DFT results

[r2SCAN+U] LiMn2O2(AsO4) in P-1: density = 4.40 g/cm³, energy above competing phases = 15 meV/atom
[PBEsol, quasi-harmonic to first order] CsTlO2 in R-3m: mean linear thermal expansion at 300 K by PBEsol = 18.3 10⁻⁶/K, mean Grüneisen parameter at 300 K by PBEsol = 2.00, thermal pressure coefficient at 300 K by PBEsol = 4.20 MPa/K
[HSE06] Mg3CdS4 in R-3m: calculated least direct gap = 3.31 eV, density = 3.57 g/cm³, energy above competing phases = 46 meV/atom
[r2SCAN] Pt5Cu4Sb in P4/m: net moment = 0.00 μB/atom
[r2SCAN] defect chalcopyrite HgGa2Te4: net moment = 0.00 μB/atom
[r2SCAN] MgCoSi in P4/nmm: density = 4.26 g/cm³, energy above competing phases = 1 meV/atom, cohesive energy = 4.02 eV/atom, states at Fermi level = 0.39 per eV per atom
[r2SCAN+U] KFeF5 in C2/c: energy of formation = -2.51 eV/atom
[r2SCAN] EuAu2InO4 in P2/m: bulk modulus = 122 GPa
[HSE06] diamond-cubic Ge in Fd-3m: calculated least direct gap = 0.88 eV
[LAK] Li7P5 in R3m: energy of formation = -0.62 eV/atom
[r2SCAN] MgSnF6 in R-3: electronic permittivity by r2SCAN = 2.08
[r2SCAN] Rb3MnH5 in I4/mcm: density = 2.79 g/cm³, energy above competing phases = -16 meV/atom, cohesive energy = 2.14 eV/atom
[HSE06] AuS2I in C2/m: calculated band gap = 0.80 eV
[r2SCAN] LuPt2O4 in I41/a: shear modulus = 74 GPa, Young's modulus = 197 GPa
[r2SCAN+rVV10] Fe2CoPt in Fm-3m: volume = 12.8 Å³/atom
[r2SCAN] Cs2O2 in Cmce: volume = 26.2 Å³/atom; vs experimental value: Cs2O2 (Immm): volume 26.11 Å³/atom (diffraction)
[r2SCAN+rVV10] CsBiTe2 in P63/mmc: net moment = 0.00 μB/atom
[r2SCAN+rVV10] FeO(OH)·2H2O in P21: largest atomic moment = 3.48 μB, magnetisation = 0.00 T, lead of parallel spins over the best other order = -405 meV per magnetic atom
[r2SCAN] CsNaS in P4/nmm: energy of formation = -1.29 eV/atom
[r2SCAN] OsP4H4 in C2/m: energy of formation = -0.17 eV/atom
[r2SCAN+U] K2Ti3F11 in Pmm2: calculated band gap = 1.43 eV
[r2SCAN+U] CrTiF6 in P4/mmm: energy of formation = -3.33 eV/atom
[PBE] Gd3Mn3Cl in P-6m2: energy of formation = -0.41 eV/atom
[r2SCAN] Cs2CuVSe4 in Fddd: density = 4.42 g/cm³, energy above competing phases = -10 meV/atom, cohesive energy = 3.61 eV/atom